First-principles data

At the DFT (PBE) level, ordered Li$_2$Mg$_{0.25}$Hg$_{0.75}$Co in P$\bar{4}$2m, No. 111 shows a unit-cell parameter a of 5.816 Å and a c of 7.178 Å.
According to PET-OMat-S (machine-learned potential), Au$_3$Sb$_4$Sn$_2$ in P$\bar{3}$m1, No. 164 (remark: without LO-TO splitting) has an ω$_{max}$(Γ) of 126 1/cm.
According to r2SCAN+rVV10, 1T-Se$_2$Sn in P$\bar{3}$m1, No. 164 has an atomic volume of 26.4 Å³/atom. As measured, it has a volume of 25.64 Å³/atom (diffraction).
At the DFT (PBE) level, LiPSe$_2$ in Cc, No. 9 (under biaxial strain of +2.4% in the (100) plane, other dimensions fixed) shows a harmonic mean of the directional hole effective masses of 0.813 m₀, an energy difference ΔE with respect to the unstrained lattice of 4.055 meV atom⁻¹ and an average of the two in-plane principal stresses (tension taken as positive) of 1.193 GPa.
According to RPBE, CsCl-type CdSr has a DOS within ~0.2 eV of E$_F$ of 0.778 states/eV per atom and an average v$_F$ of 5.570 10⁵ m/s.
At the Tersoff (force field) level, ordered Ge$_{0.4}$Si$_{0.6}$ in C2/m, No. 12 (ε$_{biax}$ = +2.4% in the (001) plane) shows an energy difference ΔE with respect to the unstrained lattice of 11.45 meV atom⁻¹ and an average of the two in-plane principal stresses (tension taken as positive) of 3.554 GPa.
According to DFT (PBEsol), ordered CdS$_{0.5}$Se$_{0.5}$ in P$\bar{4}$m2, No. 115 has a unit-cell parameter a of 4.215 Å, a c of 5.960 Å, a crystal density of 5.267 g/cm3, an average nearest-neighbour interatomic distance of 2.561 Å, a min. Cd–1NN distance of 2.540 Å and a distance from cadmium to the furthest atom in its first coordination sphere of 2.624 Å.
According to SevenNet-0 (machine-learned potential), ordered Hf$_{0.75}$Zr$_{0.25}$Se$_2$ in P$\bar{4}$m2, No. 115 has a G$_H$ of 17.34 GPa, an E$_{Hill}$ of 49.09 GPa, a second-order elastic constant C$_{11}$ of 122.7 GPa, a second-order elastic constant C$_{12}$ of 109.3 GPa, a second-order elastic constant C$_{13}$ of 68.33 GPa and a second-order elastic constant C$_{33}$ of 136.7 GPa.
According to MACE-MPA-0 (machine-learned potential), GeSi$_2$Ti$_3$V$_3$ in P$\bar{6}$2m, No. 189 has a G$_H$ of 79.31 GPa, an E$_{Hill}$ of 201.1 GPa, a second-order elastic constant C$_{11}$ of 237.5 GPa, a second-order elastic constant C$_{12}$ of 102.0 GPa, a second-order elastic constant C$_{13}$ of 102.4 GPa and a second-order elastic constant C$_{33}$ of 212.3 GPa.
According to rSCAN, wurtzite AlP in P63mc (at 2 GPa) has an atomic volume of 20.0 Å³/atom.
According to MS2, ordered AlP$_{0.5}$As$_{0.5}$ in R3m, No. 160 has a harmonic mean of the directional hole effective masses of 0.325 m₀.
According to Stillinger-Weber (force field), ordered Cd$_{0.5}$Hg$_{0.25}$Zn$_{0.25}$Se in Cm, No. 8 (remark: without LO-TO splitting) has an ω$_{max}$(Γ) of 303 1/cm.
According to DFT-LDA, a 2D slab of SbScSe$_2$Te (remark: without LO-TO splitting) has an ω$_{max}$(Γ) of 261 1/cm.
According to PET-OMAD-S (machine-learned potential), ordered Cd$_{0.5}$Zn$_{0.5}$Se in P3m1, No. 156 has a compression modulus of 55 GPa.
At the DFT (PBE) level, C in Fd-3m (+3% biaxial strain in the (001) plane) shows a mean high-frequency relative permittivity of 5.849, a polarization-averaged long-wavelength refractive index of 2.418 and a Δn (n$_e$ − n$_o$) of -0.085. As measured, unstrained C (diamond, Fd-3m) has an electronic permittivity of 5.66 and a refractive index of 2.4 (optical). As measured, unstrained C (graphite, P63/mmc) has a size of the birefringence of 0.5 (single crystal).
According to DFT (PBE), a 2D slab of B$_2$NP (uniaxial strain of -0.8% parallel to the shortest primitive vector) has an IP of 4.76 eV.